Calculated properties

When Mo₂W in P3̄m1, trigonal ((0001) biaxial strain, ε = +2.4%) is calculated with r²SCAN (remark: without LO-TO splitting), the highest phonon wavenumber at q = 0 (without LO–TO splitting) is 221 cm^-1. We ran r²SCAN on a free-standing 2D crystal of ordered W₀.₅Mo₀.₅Te₂ (ε_biax = +2% in plane) and found that its electron affinity χ is 4.11 eV. When AsInS₂Te in Imm2, orthorhombic (using the ScInS₂Te cell parameters) is calculated with HSE06, the calculated lowest direct bandgap is 1.061 eV. When β-LiAsSe₂ is calculated with r²SCAN, the hole conductivity effective mass (directional harmonic mean) is 0.586 m₀. When Co₄Nb₃Ti in P4/mmm, tetragonal ((001) biaxial strain, ε = +1%) is calculated with MACE-MPA-0 (machine-learned potential) (remark: doubtful: it relaxed to a cell whose proportions differ from the given one's by over 8%), the atomic volume is 14.3 Å³/atom. When CoRhLu in Imma, orthorhombic is calculated with PET-OMat-S (machine-learned potential), the arithmetic mean of the Voigt and Reuss shear moduli is 46.87 GPa, the VRH-averaged elastic modulus E is 125.7 GPa, the Poisson's ratio (Hill) is 0.341, the longitudinal wave velocity of the polycrystalline aggregate is 4.075 km s⁻¹, the transverse wave speed cT in a polycrystalline solid is 2.003 km s⁻¹ and the θD from elastic constants is 266.0 K. When Zr₂CO in Imma, orthorhombic is calculated with LDA, the formation energy is -2.01 eV/atom. We ran PBEsol on Sn₆SSe₂Te₃ in C2/m, monoclinic and found that its density ρ is 6.322 g/cc, its mean nearest-neighbour (NN) spacing is 2.976 Å, its length of lattice vector a is 7.464 Å, its b-axis length is 12.93 Å, its cell parameter along the c axis is 7.426 Å and its conventional unit-cell parameter β is 109.6 °. When ordered Ge₀.₅Si₂.₅N₄ in Pm, monoclinic ((100) biaxial strain, ε = -1.5%) is calculated with LDA, the length of lattice vector a is 7.679 Å, the b-axis length is 2.880 Å, the cell parameter along the c axis is 7.548 Å, the density ρ is 3.703 g/cc, the mean nearest-neighbour (NN) spacing is 1.724 Å and the minimum first-shell distance around Ge is 1.775 Å. We ran PBE on SnCuAg₂ in Pm, monoclinic and found that its minimum first-shell distance around Ag is 2.831 Å and its first-shell Ag bond distance (max.) is 3.180 Å. When FePt in R3̄m, rhombohedral (-3% (0001) biaxial strain, out-of-plane dimension fixed) is calculated with MACE-MPA-0 (machine-learned potential) (remark: not the ground state), the strain energy per atom is 36.02 meV per atom and the average in-plane stress (tensile positive) is -15.25 GPa. We ran PBE on Hf₂CaSnO₆ in Amm2, orthorhombic (remark: doubtful: it includes the strain energy of another functional's geometry) and found that its formation energy is -2.83 eV/atom. When AgWO3 in Pm-3m is calculated with PBE, the Poisson's ratio (Hill) is 0.363, the longitudinal wave velocity of the polycrystalline aggregate is 5.841 km s⁻¹, the transverse wave speed cT in a polycrystalline solid is 2.706 km s⁻¹ and the θD from elastic constants is 393.6 K. We ran r²SCAN on NbV₂TiSi₈ in Pmm2, orthorhombic ((001) biaxial strain, ε = -1%) and found that its mean density of states in a window of roughly ±0.4 eV centred on EF is 0.446 states/eV per atom, its strain energy per atom is 3.108 meV per atom and its average in-plane stress (tensile positive) is -3.801 GPa. When W2MoSi6 in C222 (+2.4% biaxial strain in the (100) plane, other dimensions held) is calculated with MACE-MPA-0 (machine-learned potential), the strain energy per atom is 33.05 meV per atom and the average in-plane stress (tensile positive) is 15.12 GPa. We ran PBEsol on Pb₂Ti₂Ca in P4/nmm, tetragonal (at 2 GPa) and found that its volume change is -3.121 %. When CaRbBr₂I in Pmma, orthorhombic (+1.2% axial strain in the [001] direction) is calculated with HSE06@PBE, the calculated E_gap is 4.35 eV. We ran PBE on TiEuO₃ in Pm3̄m, cubic and found that its largest single-site spin moment (m_max) is 6.868 μ_B. We ran Tersoff (force field) on 3C-SiC in F-43m (+4.5% biaxial strain in the (001) plane, other dimensions held) and found that its strain energy per atom is 62.91 meV per atom and its average in-plane stress (tensile positive) is 19.72 GPa. We ran LDA on CuPt-ordered In₀.₅Ga₀.₅P ((0001) biaxial strain, ε = +1%) (remark: without LO-TO splitting) and found that its highest phonon wavenumber at q = 0 (without LO–TO splitting) is 358 cm^-1. In experiments on unstrained In0.5Ga0.5P (alloy, F-43m), the highest zone-centre phonon is 372 cm⁻¹ (infrared transmission). When AgNi2Al in P3m1 is calculated with EAM (force field), the atomic volume is 14.2 Å³/atom. When Zn₃Mg₂S₃Se₂ in R3m, rhombohedral is calculated with PBE, the density ρ is 3.647 g/cc, the mean nearest-neighbour (NN) spacing is 2.419 Å, the length of lattice vector a is 4.001 Å, the cell parameter along the c axis is 49.16 Å and the average nearest-neighbor distance at the 4-coordinate Mg site is 2.494 Å. We ran HSE06@PBE on cubic MgAgF₃ and found that its calculated E_gap is 4.09 eV. We ran PBE on Al₂GaScO₆ in P3̄m1, trigonal and found that its hole conductivity effective mass (directional harmonic mean) is 0.867 m₀, its arithmetic mean of the Voigt and Reuss shear moduli is 100.1 GPa, its VRH-averaged elastic modulus E is 256.7 GPa, its elastic modulus C11 is 321.6 GPa and its elastic modulus C12 is 157.6 GPa.